Calculated properties

Within DFT-r2SCAN, MoPb2 in I4/mcm is found to have a volume of 22.7 Å³ per atom. LiSrP in P4/nmm was studied in DFT-r2SCAN, where its volume equals 21.7 Å³ per atom. Within rVV10, beta-V2O5 in P21/m (-2.4% biaxial strain parallel to (001)) is found to have a volume of 11.5 Å³ per atom. In experiments on unstrained V2O5 (Pmmn), the volume is 12.91 Å³/atom (diffraction). Ga4AlP2Sb3 in Cm was studied in DFT-r2SCAN, where its volume equals 25.1 Å³ per atom. Within LAK, ordered Ba0.5Ca0.5Au in P4/mmm is found to have a volume of 29.6 Å³ per atom. SbPO4 in Cmcm was studied in DFT (LDA), where its volume equals 12.9 Å³ per atom. BaInAl2Ge in Imm2 was studied in SevenNet-l3i5 (machine-learned potential), where its volume equals 25.1 Å³ per atom. Within DFT-PBEsol, Zr3MoIn2C2 in P3m1 is found to have a volume of 16.9 Å³ per atom. Within mBEEF, rock-salt SrS in Fm-3m is found to have a volume of 28.1 Å³ per atom. As measured, it has a volume of 27.14 Å³/atom (diffraction). Within SCAN, Ga2NAs in R3m (at 6 GPa) is found to have a volume of 15.8 Å³ per atom. Within r²SCAN-L, PdCu2Ga in P4/mmm is found to have a volume of 13.3 Å³ per atom. spinel CdRh2O4 was studied in DFT-PBEsol, where its volume equals 12.0 Å³ per atom. Within DFT-PBEsol, PdTeSe in P3m1 is found to have a volume of 21.4 Å³ per atom. Hf4ZnGa in I422 was studied in revTPSS, where its volume equals 18.8 Å³ per atom. InAl5P6 in R3 was studied in DFT-HSE06, where its volume equals 21.3 Å³ per atom. Within PET-OMAD-S (machine-learned potential), ZnInGaTe4 in I-4 is found to have a volume of 31.0 Å³ per atom. Within DFT-PBEsol, CdCN2 in R-3m is found to have a volume of 8.7 Å³ per atom. SrNiAuZn in R3m was studied in DFT-HSE06, where its volume equals 21.9 Å³ per atom. AgCdIrH6 in F-43m was studied in BLYP+D3(BJ)+SOC, where its volume equals 9.1 Å³ per atom. CClF3 in Cmc21 (under an applied pressure of 2 GPa) was studied in r²SCAN+D3(BJ), where its volume equals 13.7 Å³ per atom. Within DFT-PBEsol, La2NiSb in Amm2 is found to have a volume of 26.3 Å³ per atom. Within DFT-HSE06, In3AlSbAs3 in Pmm2 is found to have a volume of 28.6 Å³ per atom. Within DFT-HSE06, Nb2Ni in I4/mcm (+2.4% biaxial strain parallel to (100)) is found to have a volume of 15.7 Å³ per atom. LiCa2AsO in P4/mmm was studied in PBEsol+D3, where its volume equals 17.2 Å³ per atom.